Computed values

Task: estimate the PET-MAD-S 1.6 (machine-learned potential) result for Mg1 O2 Zn1 (space group No. 8) (under uniaxial strain of +1.5% in the [010] direction).
Answer: volume 11.9 Å3/atom

Q: What does DFT (PBEsol) give for B1 Ti1 (space group No. 123)?
A: The volume is 10.3 Å3/atom.
Experimentally, B1 Ti1 (Pnma) has a volume of 10.67 Å³/atom (diffraction).

Task: estimate the DFT (PBEsol) result for InBSb2 (space group P-4m2) (+3% biaxial strain in the (100) plane).
Answer: cell parameter along the c axis 6.359 angstrom, calculated density 5.907 g/cm3, ⟨d_NN⟩ 2.470 angstrom, smallest first-neighbour distance of indium 2.791 angstrom, longest In bond length in the first coordination shell 2.812 angstrom and relative change in the (100) interplanar spacing -3.740 %

Q: What does PBE+D3 give for Hg2 S3 Se1 Zn2 (space group No. 6) (cell parameters taken from Cd2Zn2S3Se) (remark: doubtful: the gap is so narrow that the bands may be crossed or inverted)?
A: The calculated bandgap energy is 0.11 eV.

Task: estimate the EAM (force field) result for Al5 Cu1 W2 (space group No. 123) (+1.6% (110) biaxial strain).
Answer: volume 16.5 Å3/atom

Q: What does PET-MAD-S 1.6+D3(BJ) (machine-learned potential) give for Nb1 P1 (space group No. 109) (-1.5% (100) biaxial strain) (remark: without LO-TO splitting)?
A: The ω_max(Γ) is 384 cm-1.
In experiments on unstrained Nb1 P1 (non-centrosymmetric body-centred tetragonal (NbAs type), I41md), the highest zone-centre phonon is 389.2 cm⁻¹ (single crystal, 300 K, polarized micro-Raman).

Q: What does DFT (PBE) give for KMgLaN2 (space group P-4m2) (at 3 GPa) (remark: doubtful: the gap is so narrow that the bands may be inverted)?
A: The hole conductivity effective mass (directional harmonic mean) is 1.242 m0.

Task: estimate the revPBE result for Al1 Au1 S1 Se1 (space group No. 9) (remark: doubtful: it includes the strain energy of another functional's geometry).
Answer: enthalpy of formation -0.58 eV/atom

Task: estimate the WC result for Ba1 Ca1 O6 Zr2 (space group No. 38).
Answer: calculated minimum direct band gap 3.541 eV

Task: estimate the DFT (PBE) result for Co1 Fe1 Ni2 (space group No. 25) (under uniaxial strain of -0.5% in the [001] direction).
Answer: magnetic moment per atom 1.43 Bohr magnetons per atom

Task: estimate the DFT (PBE) result for a two-dimensional structure of Co1 Se1.
Answer: ⟨d_NN⟩ 2.307 angstrom, thickness excluding van der Waals radii 2.700 angstrom, length of lattice vector a 3.741 angstrom and mean Co-site bond distance (CN = 8) 2.476 angstrom

Q: What does r2SCAN meta-GGA give for L11 NiCu?
A: The DOS near E_F (about ±0.2 eV) is 0.806 states/eV per atom and the average Fermi velocity is 3.683 10⁵ m/s.

Q: What does DFT (PBE) give for cubic perovskite CaMoO3 (space group Pm-3m) (at 6 GPa)?
A: The length of lattice vector a is 3.917 angstrom, the calculated density is 5.083 g/cm3, the ⟨d_NN⟩ is 2.121 angstrom, the smallest first-neighbour distance of molybdenum is 1.959 angstrom, the longest Mo bond length in the first coordination shell is 1.959 angstrom and the volume change is -2.947 %.
Experimentally, CaMoO3 (perovskite type, Pnma) at ambient pressure has a density of 5.171 g/cm³ (X-ray cell volume).

Task: estimate the SevenNet-l3i5 (machine-learned potential) result for O6 Pb2 Sn1 Ti1 (space group No. 38).
Answer: enthalpy of formation -1.85 eV/atom

Q: What does optB88-vdW give for a two-dimensional structure of Ga1 Se1?
A: The electron effective mass is 0.15 m0.

Task: estimate the DFT (PBEsol) result for Co1 Mn1 S2 (space group No. 166).
Answer: enthalpy of formation -0.33 eV/atom

Task: estimate the r2SCAN meta-GGA result for Cr4TiVC4 (space group C2/m) (remark: doubtful: it includes the strain energy of another functional's geometry).
Answer: enthalpy of formation -0.24 eV/atom

Q: What does DFT (PBE) give for Bi2 Mo1 O8 Ti1 (space group No. 5)?
A: The calculated minimum direct band gap is 1.904 eV.

Q: What does MACE-MPA-0 (machine-learned potential) give for MgSnN2 (space group I-42d)?
A: The bulk elastic modulus is 141 GPa.

Task: estimate the DFT (PBEsol) result for Ba3 O9 Ti2 Zr1 (space group No. 25) (at 10 GPa).
Answer: length of lattice vector a 3.988 angstrom, cell length b 11.85 angstrom, cell parameter along the c axis 4.013 angstrom, calculated density 6.506 g/cm3, ⟨d_NN⟩ 2.097 angstrom and smallest first-neighbour distance of oxygen 1.866 angstrom

Task: estimate the DFT-LDA result for L12 Ni3Pt (space group No. 221).
Answer: magnetic moment per atom 0.44 Bohr magnetons per atom
In the lab, it shows a saturation moment per atom of 0.415 μB (Cu3Au type, 0 K, ordered state).

Task: estimate the DFT (PBE) result for Hg4SeTe3 (space group R3m) (+1% uniaxial strain along [0001]).
Answer: length of lattice vector a 4.635 angstrom, cell parameter along the c axis 45.91 angstrom, calculated density 7.372 g/cm3, ⟨d_NN⟩ 2.823 angstrom, smallest first-neighbour distance of tellurium 2.870 angstrom and longest Te bond length in the first coordination shell 2.904 angstrom

Q: What does r2SCAN meta-GGA give for WVSe2Te2 (space group P-6m2)?
A: The maximum atom-resolved spin moment is 1.222 μ_B.

Task: estimate the DFT (PBEsol) result for Ba2 O6 Sn1 Zr1 (space group No. 123) (+1.2% (110) biaxial strain).
Answer: length of lattice vector a 5.873 angstrom, cell parameter along the c axis 4.223 angstrom, calculated density 6.621 g/cm3, ⟨d_NN⟩ 2.248 angstrom, smallest first-neighbour distance of zirconium 2.067 angstrom and longest Zr bond length in the first coordination shell 2.111 angstrom